DFT results

crystal, symmetry, functional, ΔHf [eV atom⁻¹], experimental value
FeNdO3 perovskite, -, r2SCAN+U, -2.81, formation enthalpy -1362 kJ/mol (298.15 K)
Hf3TiZn2, "P4/mmm, no. 123", r²SCAN, -0.15, -
CeCo2P2Pa, "P-3m1, no. 164", r²SCAN, -1.12, -
CaMo2O10P2, "C2/c, no. 15", r2SCAN+U, -2.54, -
Mn2S6TiTl2, "C2/m, no. 12", r²SCAN, -0.94, -
Cs3S6Sm2Tb, "C2/m, no. 12", r2SCAN+rVV10, -2.16, -
FeInY, "C2/m, no. 12", r²SCAN, -0.18, -
BaNiSb, "P213, no. 198", r2SCAN+rVV10, -0.71, -